Simulation summary

* trigonal AlIn<sub>5</sub>P<sub>3</sub>Sb<sub>3</sub> [#156]: DFT (r2SCAN) K<sub>0</sub> 55 GPa
* tetragonal Cr<sub>4</sub>BC [#97], +1.6% biaxial strain parallel to (001): MACE-MPA-0 (machine-learned potential) V/N 9 A^3/atom
* tetragonal Ni<sub>3</sub>PtGe<sub>2</sub> [#99]: WC N(E) within ~0.2 eV of E<sub>F</sub> 0.240 states/eV per atom
* Cs2RuCl2Br4 [I4/mmm]: PBEsol+SOC N(E) within ~0.2 eV of E<sub>F</sub> 0.688 states/eV per atom, largest atomic spin magnetic moment 1.383 Bohr magnetons, maximum absolute m<sub>orb</sub> over all atomic sites 0.227 Bohr magnetons
* orthorhombic Cu<sub>3</sub>NiCo [#44]: EAM (force field) K<sub>0</sub> 131 GPa
* tetragonal ordered Al<sub>0.5</sub>Ga<sub>0.5</sub>Ni<sub>3</sub> [#123]: DFT-LDA N(E) within ~0.2 eV of E<sub>F</sub> 1.075 states/eV per atom, spin polarization near the Fermi level -23.80 %, largest atomic spin magnetic moment 0.195 Bohr magnetons
* orthorhombic GaAlPd<sub>2</sub>Mg<sub>6</sub> [#25], +1% uniaxial deformation along [010], cell otherwise fixed: hybrid DFT (HSE06) N(E) within ~0.2 eV of E<sub>F</sub> 0.303 states/eV per atom, σ<sub>uniaxial</sub> (tensile > 0) 0.990 GPa
* 2H-tantalum disulphide: rVV10 N(E) within ~0.4 eV of E<sub>F</sub> 0.641 states/eV per atom, total energy with respect to the Fmm2 structure -2.14 meV/atom
* zinc-blende aluminium nitride, P = 3 GPa: DFT-LDA V/N 10 A^3/atom [experimental value: AlN (P63mc) at ambient pressure: volume = 10.43 Å³/atom (diffraction)]
* cubic dinickel orthosilicate (Ni<sub>2</sub>SiO<sub>4</sub>) [#227], -1.5% [111] uniaxial strain: r2SCANh largest atomic spin magnetic moment 1.704 Bohr magnetons [experimental value: unstrained Ni2SiO4 (Pnma): ordered moment = 2.08 μB (for Ni, 2 K, neutron powder diffraction)]
* rhombohedral Ag<sub>2</sub>YNaCl<sub>6</sub> [#146], P = 6 GPa: DFT (PBEsol) (remark: doubtful: it relaxed to a cell whose proportions differ from the given one's by over 8%) electron band mass 0.41 m_0
* cubic CuCo<sub>4</sub>Ta [#216]: DFT-LDA (remark: doubtful: it includes the strain energy of another functional's geometry) formation energy -0.1 eV per atom